First-principles data

Compound	Symmetry	System	Functional	Remark	Result	expt.
orthorhombic TaIr2B4	Immm	at the lattice parameters of TaCo2B4	HSE06	without LO-TO splitting	top zone-centre optical mode 986 cm⁻¹	-
B3 beryllium selenide	-	+2.4% isotropic strain within the (111) plane	HSE06	-	frequency of the lowest Γ-point optical mode (negative values denote imaginary frequencies) 474.6 cm⁻¹	-
Al2NP	P3m1	-0.8% biaxial strain in the (11-20) plane	GAM	-	volume 14.9 Å³/atom	-
Co4Cu5	I4/mmm	-	LDA	doubtful: it includes the strain energy of another functional's geometry	formation energy from the elements 0.14 eV/atom	-
BaCu2Bi2	P4/nmm	-	PBEsol	without LO-TO splitting	top zone-centre optical mode 161 cm⁻¹	-
orthorhombic CaLaGa4	Imm2	-	r2SCAN+SOC	-	formation energy from the elements -0.63 eV/atom	-
tetragonal ScAlSi	I41md	-	r²SCAN	-	ρ_0λ along c 61.00 10⁻¹⁶ Ω m²	-
trigonal In2Te	P-3m1	-	MS2	-	density of states within about 0.2 eV of the Fermi energy 0.334 states/eV per atom; average band velocity magnitude at E_F 8.050 10⁵ m/s	-
cubic K2NaSb	F-43m	-	r²SCAN	-	conduction-band effective mass 0.15 m_e	-
monoclinic vanadium tetraphosphide	C2/c	-	LDA	-	density of states within about 0.2 eV of the Fermi energy 0.455 states/eV per atom	-
tetragonal LaCo2Ga2	I4/mmm	-	HSE06	-	theoretical VBM–CBM gap 0.00 eV	-
trigonal KInSe2	P-3m1	-	DD-r2SCANH	-	theoretical smallest direct gap 2.720 eV	KInSe2 (C2/c): band gap = 2.71 eV (film, UV/visible spectroscopy)
cubic MgHfPd2	Fm-3m	-	BEEF-vdW	-	volume 17.6 Å³/atom	-
hexagonal AlAu	P-6m2	m/n superlattice, m = 3, n = 3	PBEsol	-	300 K lattice-scattering resistivity in the basal plane 9.495 μΩ-cm; c-axis resistivity due to electron-phonon scattering at 300 K 11.45 μΩ-cm; total EPC strength λ 0.479; electronic mean free path ℓ at 300 K 11.05 nm	AlAu (monoclinic B31, P21/m): resistivity = 12.4 μΩ cm; AlAu (phase not stated): resistivity = 12.4 μΩ cm
cubic Sc4Rh4TeS3	P-43m	-	HSE12	doubtful: it includes the strain energy of another functional's geometry	enthalpy of mixing ΔH_mix from the F-43m end members ScRhTe and ScRhS 41.50 meV per atom	-
hexagonal Ti2Zn	P-62m	-	PBEsol	doubtful: the cell is unstable against strain in DFT	elastic stiffness constant C11 104.2 GPa; elastic stiffness constant C12 129.1 GPa; elastic stiffness constant C13 92.18 GPa; elastic stiffness constant C33 189.6 GPa; elastic stiffness constant C44 44.97 GPa	-